Calculated properties

AFQMC run on cubic perovskite NaNbO3, at 8 GPa finished: mean atomic volume = 11.8 Å^3/atom; vs experiment: NaNbO3 (Pm-3m) at ambient pressure: volume = 12.24 Å³/atom (diffraction)